GaBP2 in P3m1 (+2% biaxial strain in the (0001) plane) was studied in SevenNet-0 (machine-learned potential) (remark: without LO-TO splitting), where its highest phonon wavenumber at q = 0 (without LO–TO splitting) equals 602 cm-1. Within r2SCAN meta-GGA, In2GaN3 in Imm2 (remark: without LO-TO splitting) is found to have a highest phonon wavenumber at q = 0 (without LO–TO splitting) of 629 cm-1. Within PBE+D3(BJ), rutile SnO2 in P42/mnm (+1.5% shear strain between [100] and [001]) (remark: without LO-TO splitting) is found to have a highest phonon wavenumber at q = 0 (without LO–TO splitting) of 712 cm-1. When unstrained SnO2 (rutile, P42/mnm) is measured, the highest zone-centre phonon is 779.5 cm⁻¹ (powder, 80 K, Raman spectroscopy). Ti2VWMn4 in R-3m was studied in PET-OMat-S (machine-learned potential) (remark: without LO-TO splitting), where its highest phonon wavenumber at q = 0 (without LO–TO splitting) equals 293 cm-1. Within PET-OMAD-S+D3(BJ) (machine-learned potential), trigonal In$_2$SeS in #156 (1.5 GPa) (remark: without LO-TO splitting) is found to have a highest phonon wavenumber at q = 0 (without LO–TO splitting) of 298 cm-1. 2H delafossite copper indium oxide (+3% [0001] uniaxial strain, lateral dimensions fixed) was studied in DFT (PBEsol) (remark: without LO-TO splitting), where its highest phonon wavenumber at q = 0 (without LO–TO splitting) equals 648 cm-1. Experiment gives unstrained CuInO2 (3-layer polytype, R-3m) a highest zone-centre phonon of 678 cm⁻¹ (powder, Raman). Within PET-OMat-S+D3(BJ) (machine-learned potential), tetragonal In$_2$GaPAs$_2$ in #119 (remark: without LO-TO splitting) is found to have a highest phonon wavenumber at q = 0 (without LO–TO splitting) of 312 cm-1. orthorhombic Sc-Hf-Zr compound ScHf$_2$Zr in #25 was studied in PET-OMat-S (machine-learned potential) (remark: without LO-TO splitting), where its highest phonon wavenumber at q = 0 (without LO–TO splitting) equals 199 cm-1. trigonal MoSi$_3$C$_4$ in #156 was studied in PET-OMat-S (machine-learned potential) (remark: without LO-TO splitting), where its highest phonon wavenumber at q = 0 (without LO–TO splitting) equals 828 cm-1. trigonal cadmium mercury sulfide (CdHgS$_2$) in #156 (ε$_{biax}$ = +2.4% in the (10$\bar{1}$0) plane) was studied in Stillinger-Weber (force field) (remark: without LO-TO splitting), where its highest phonon wavenumber at q = 0 (without LO–TO splitting) equals 362 cm-1. Within MACE-MPA-0+D3(BJ) (machine-learned potential), trigonal Hf$_2$ZrSSe$_5$ in #156 (remark: without LO-TO splitting) is found to have a highest phonon wavenumber at q = 0 (without LO–TO splitting) of 303 cm-1. trigonal Ge$_7$Sn in #156 (ε$_{biax}$ = +1.5% in the (0001) plane) was studied in GFN1-xTB (tight binding) (remark: without LO-TO splitting), where its highest phonon wavenumber at q = 0 (without LO–TO splitting) equals 250 cm-1. Experiment gives Ge0.875Sn0.125 (alloy, diamond cubic, biaxially strained, Fd-3m) a highest zone-centre phonon of 291.1 cm⁻¹ (film, 300 K, Raman spectroscopy). A nanosheet of hafnium silicon telluride (in-plane ε$_{xx}$ = ε$_{yy}$ = +2%) was studied in r2SCAN meta-GGA (remark: without LO-TO splitting), where its highest phonon wavenumber at q = 0 (without LO–TO splitting) equals 327 cm-1. Within r2SCAN meta-GGA, Na3PaF8 in I4/mmm (-1.2% uniaxial strain along [001]) (remark: without LO-TO splitting) is found to have a highest phonon wavenumber at q = 0 (without LO–TO splitting) of 544 cm-1. trigonal molybdenum sulfide selenide in #164 (under biaxial strain of +3.6% in the (0001) plane, other dimensions fixed) was studied in PBE+D3(BJ) (remark: without LO-TO splitting), where its highest phonon wavenumber at q = 0 (without LO–TO splitting) equals 423 cm-1. Measurements on MoSeS (Janus 2H-type monolayer, P3m1) find a highest zone-centre phonon of 441 cm⁻¹ (monolayer, 298 K, Raman). monoclinic rhenium platinum sulfide (RePtS$_4$) in #10 was studied in PBE+D3(BJ) (remark: without LO-TO splitting), where its highest phonon wavenumber at q = 0 (without LO–TO splitting) equals 377 cm-1. orthorhombic W-Ru-Ir-Co compound WRuIrCo in #47 (-0.75% uniaxial strain parallel to [100]) was studied in MACE-MPA-0 (machine-learned potential) (remark: without LO-TO splitting), where its highest phonon wavenumber at q = 0 (without LO–TO splitting) equals 205 cm-1. Within CHGNet 0.3.0 (machine-learned potential), rhombohedral Fe$_3$TeO$_6$ in #146 (remark: without LO-TO splitting) is found to have a highest phonon wavenumber at q = 0 (without LO–TO splitting) of 584 cm-1. Within DFT (PBEsol), L12 Ni$_3$Pt (remark: without LO-TO splitting) is found to have a highest phonon wavenumber at q = 0 (without LO–TO splitting) of 264 cm-1. Within DFT (PBE), trigonal CdSiCS in #156 (-1.5% uniaxial strain parallel to [0001]) (remark: without LO-TO splitting) is found to have a highest phonon wavenumber at q = 0 (without LO–TO splitting) of 611 cm-1. anduoite (ruthenium diarsenide) (+1% uniaxial strain parallel to [010]) was studied in SevenNet-0 (machine-learned potential) (remark: without LO-TO splitting), where its highest phonon wavenumber at q = 0 (without LO–TO splitting) equals 226 cm-1. trigonal magnesium cadmium zinc sulfide (MgCd$_2$ZnS$_4$) in #156 was studied in DFT (PBEsol) (remark: without LO-TO splitting), where its highest phonon wavenumber at q = 0 (without LO–TO splitting) equals 374 cm-1. ZB indium(III) phosphide (-1% uniaxial strain parallel to [110]) was studied in GFN1-xTB (tight binding) (remark: without LO-TO splitting), where its highest phonon wavenumber at q = 0 (without LO–TO splitting) equals 335 cm-1. When unstrained InP (zinc blende, F-43m) is measured, the highest zone-centre phonon is 305 cm⁻¹ (single crystal, 300 K, Raman scattering). cubic SnSi$_3$Ge$_4$ in #215 (under biaxial strain of +2% in the (001) plane, other dimensions fixed) was studied in DFT (PBE) (remark: without LO-TO splitting), where its highest phonon wavenumber at q = 0 (without LO–TO splitting) equals 353 cm-1.